La2CoNiGa (space group Imm2) by r2SCAN -> maximum local magnetic moment 1.43 μ_B, spontaneous magnetization 0.16 T, unsigned degree of spin polarisation at E$_{F}$ 26 %, energy of the lowest non-ferromagnetic order relative to the ferromagnetic state 7.1 meV per magnetic atom
delafossite AgFeO2 (space group R-3m) by r2SCAN+U -> maximum local magnetic moment 4.00 μ_B, spontaneous magnetization 0.00 T
Ca4Yb (space group P63/mmc) by r2SCAN+rVV10 -> maximum local magnetic moment 0.07 μ_B, spontaneous magnetization 0.02 T, unsigned degree of spin polarisation at E$_{F}$ 28 %, energy of the lowest non-ferromagnetic order relative to the ferromagnetic state 6 meV per magnetic atom
chalcopyrite FeAgSe$_{2}$ by r2SCAN -> maximum local magnetic moment 3.45 μ_B, spontaneous magnetization 0.00 T, energy of the lowest non-ferromagnetic order relative to the ferromagnetic state -432 meV per magnetic atom
lanthanum sesquichloride (space group No. 139) by r2SCAN+rVV10 (remark: the magnetic order is undecided) -> maximum local magnetic moment 0.16 μ_B, spontaneous magnetization 0.07 T, unsigned degree of spin polarisation at E$_{F}$ 35 %, energy of the lowest non-ferromagnetic order relative to the ferromagnetic state 39 meV per magnetic atom
Rh$_{3}$RuYLi (space group No. 186) by r2SCAN -> maximum local magnetic moment 0.64 μ_B, spontaneous magnetization 0.12 T, unsigned degree of spin polarisation at E$_{F}$ 25 %, energy of the lowest non-ferromagnetic order relative to the ferromagnetic state 16.6 meV per magnetic atom
Ca$_{2}$BN$_{2}$ (space group No. 139) by r2SCAN -> maximum local magnetic moment 0.08 μ_B, spontaneous magnetization 0.13 T, unsigned degree of spin polarisation at E$_{F}$ 20 %, energy of the lowest non-ferromagnetic order relative to the ferromagnetic state 22 meV per magnetic atom
RuThSi (space group No. 129) by r2SCAN -> maximum local magnetic moment 0.06 μ_B, spontaneous magnetization 0.04 T, unsigned degree of spin polarisation at E$_{F}$ 76 %
GaCr$_{3}$N (space group No. 115) by r2SCAN -> maximum local magnetic moment 2.43 μ_B, spontaneous magnetization 0.00 T, unsigned degree of spin polarisation at E$_{F}$ 0.0 %, energy of the lowest non-ferromagnetic order relative to the ferromagnetic state -235 meV per magnetic atom
CrTlS$_{2}$ (space group No. 166) by r2SCAN (remark: the magnetic order is undecided) -> maximum local magnetic moment 2.83 μ_B, spontaneous magnetization 0.42 T, energy of the lowest non-ferromagnetic order relative to the ferromagnetic state 2 meV per magnetic atom [observed: CrTlS2 (phase not stated): saturation moment per atom 0.497 μB (powder, 3 K)]
Li$_{6}$V$_{9}$O$_{24}$P$_{4}$ (space group No. 164) by r2SCAN+U (remark: the magnetic order is undecided) -> maximum local magnetic moment 2.15 μ_B, spontaneous magnetization 0.20 T, energy of the lowest non-ferromagnetic order relative to the ferromagnetic state -161 meV per magnetic atom
Al$_{2}$La$_{3}$Si$_{2}$ (space group No. 71) by PBEsol (remark: the magnetic order is undecided) -> maximum local magnetic moment 0.07 μ_B, spontaneous magnetization 0.03 T, unsigned degree of spin polarisation at E$_{F}$ 19 %, energy of the lowest non-ferromagnetic order relative to the ferromagnetic state 1 meV per magnetic atom
Ni$_{3}$Na$_{2}$S$_{4}$ (space group No. 1) by r2SCAN -> maximum local magnetic moment 1.17 μ_B, spontaneous magnetization 0.00 T, energy of the lowest non-ferromagnetic order relative to the ferromagnetic state -24 meV per magnetic atom
Y2NiO2 (space group I4/mmm) by r2SCAN (remark: the magnetic order is undecided) -> maximum local magnetic moment 0.59 μ_B, spontaneous magnetization 0.00 T, unsigned degree of spin polarisation at E$_{F}$ 0.0 %, energy of the lowest non-ferromagnetic order relative to the ferromagnetic state -2 meV per magnetic atom
Fe$_{3}$Ge (space group No. 221) by r2SCAN -> maximum local magnetic moment 2.73 μ_B, spontaneous magnetization 1.85 T, unsigned degree of spin polarisation at E$_{F}$ 19 %, energy of the lowest non-ferromagnetic order relative to the ferromagnetic state 157 meV per magnetic atom [observed: ordered moment 2.2 μB (for Fe, magnetization and Mossbauer spectroscopy), saturation moment per atom 1.65 μB (cubic L1_2 (ε1), 0 K)]
CrMn$_{2}$O$_{6}$ (space group No. 162) by r2SCAN (remark: the magnetic order is undecided) -> maximum local magnetic moment 2.34 μ_B, spontaneous magnetization 0.00 T, unsigned degree of spin polarisation at E$_{F}$ 0.0 %
SnFeHf (space group No. 216) by r2SCAN -> maximum local magnetic moment 2.04 μ_B, spontaneous magnetization 0.35 T, unsigned degree of spin polarisation at E$_{F}$ 28 %, energy of the lowest non-ferromagnetic order relative to the ferromagnetic state 23 meV per magnetic atom
BeRb$_{2}$F$_{6}$ (space group No. 225) by r2SCAN -> maximum local magnetic moment 0.31 μ_B, spontaneous magnetization 0.16 T, unsigned degree of spin polarisation at E$_{F}$ 100 %, energy of the lowest non-ferromagnetic order relative to the ferromagnetic state 2 meV per magnetic atom
CaLaBe2Si2 (space group P-3m1) by r2SCAN (remark: the magnetic order is undecided) -> maximum local magnetic moment 0.06 μ_B, spontaneous magnetization 0.03 T, unsigned degree of spin polarisation at E$_{F}$ 6 %
Sn$_{2}$CrLiSe$_{6}$ (space group No. 12) by r2SCAN+rVV10 -> maximum local magnetic moment 2.86 μ_B, spontaneous magnetization 0.00 T, energy of the lowest non-ferromagnetic order relative to the ferromagnetic state -33 meV per magnetic atom
PdV$_{4}$Nb$_{3}$ (space group No. 229) by r2SCAN+rVV10 -> maximum local magnetic moment 0.85 μ_B, spontaneous magnetization 0.00 T, unsigned degree of spin polarisation at E$_{F}$ 0.0 %, energy of the lowest non-ferromagnetic order relative to the ferromagnetic state -30 meV per magnetic atom
pyrite-type rhodium dioxide by r2SCAN -> maximum local magnetic moment 0.34 μ_B, spontaneous magnetization 0.33 T, unsigned degree of spin polarisation at E$_{F}$ 30 %, energy of the lowest non-ferromagnetic order relative to the ferromagnetic state 30 meV per magnetic atom
SnCd$_{2}$K$_{2}$Sb (space group No. 187) by r2SCAN (remark: the magnetic order is undecided) -> maximum local magnetic moment 0.13 μ_B, spontaneous magnetization 0.03 T, unsigned degree of spin polarisation at E$_{F}$ 53 %
HMnRh₂ (space group I4̄m2, no. 119) by r2SCAN -> maximum local magnetic moment 3.63 μ_B, spontaneous magnetization 0.00 T, unsigned degree of spin polarisation at E$_{F}$ 0.0 %, energy of the lowest non-ferromagnetic order relative to the ferromagnetic state -175 meV per magnetic atom